Benchmark for Nb2P4O15 (P-1)

Volume. Calculations give 14.29 Å³/atom with DFT (r2SCAN). In the lab it is 13.70 Å³/atom (diffraction).